Q: What does r2SCAN+U give for monoclinic ZnNiGe2O6 in C2/c, no. 15?
A: The density is 5.54 g cm⁻³ and the E_hull (compound itself excluded from the hull) is 46 meV/atom.

Task: estimate the r²SCAN result for monoclinic CsCuMnF6 in C2/c, no. 15.
Answer: ΔEf -2.62 eV per atom

Task: estimate the r2SCAN+rVV10 result for cubic Cu4ZrTe4 in P-43m, no. 215.
Answer: atomic volume 24.5 Å3/atom

Task: estimate the r²SCAN result for hexagonal BaZnOSe in P63mc, no. 186.
Answer: atomic volume 23.0 Å3/atom

Q: What does r²SCAN give for cubic Ni7O8 in Fm-3m, no. 225?
A: The density is 6.36 g cm⁻³, the E_hull (compound itself excluded from the hull) is -10 meV/atom and the cohesion energy is 4.84 eV per atom.

Q: What does r2SCAN+U give for monoclinic Ti2WO6 in P21/c, no. 14?
A: The density is 6.38 g cm⁻³ and the E_hull (compound itself excluded from the hull) is 11 meV/atom.

Q: What does r2SCAN+rVV10 give for tetragonal Si3As4 in I-42m, no. 121?
A: The magnetic moment is 0.00 μB/atom.

Task: estimate the HSE result for MgTa2O6 in P42/mnm.
Answer: calculated direct gap Eg^dir 4.48 eV
When it is measured, the optical gap is 4.28 eV (at an unstated temperature, from the absorption edge in transmission, on a single crystal).

Q: What does GGA-PBEsol give for Y2ScNi in Pnma?
A: The ΔEf is -0.23 eV per atom.

Task: estimate the r²SCAN result for monoclinic Ba24Sn7RuO40 in C2, no. 5 (remark: the magnetic order is undecided).
Answer: magnetic moment 0.03 μB/atom

Task: estimate the r²SCAN result for an interstitial silver atom in orthorhombic Zr2BN in Cmcm, no. 63 (remark: with one B atom pushed out of its site, with the framework broken).
Answer: binding energy Eb of one inserted Ag atom -4.92 eV

Task: estimate the GGA-PBEsol result for LaCo4B in P6/mmm.
Answer: max. atomic moment 1.59 Bohr magnetons, net magnetization 0.51 T, magnitude of the spin polarisation of the Fermi-level density of states 65 % and energy by which FM order is favored over the best competing order 21 meV per magnetic atom
In the lab, it shows a saturation moment per atom of 0.533 μB (CeCo4B type).

Q: What does r²SCAN give for Y2ZrN in Immm?
A: The ΔEf is -0.92 eV per atom.

Q: What does r2SCAN+rVV10 give for monoclinic Y4CI5 in C2/m, no. 12?
A: The B0 is 32 GPa.

Task: estimate the G0W0@r2SCAN result for γ-Ba4Ta2O9 in P63/m, no. 176.
Answer: calculated smallest vertical QP gap minus fundamental QP gap (G₀W₀ without e–h interaction) 0.04 eV

Q: What does HSEsol give for rhombohedral Cu12Nb3SbTe16 in R3m, no. 160 (spin polarization neglected)?
A: The calculated bandgap is 0.61 eV.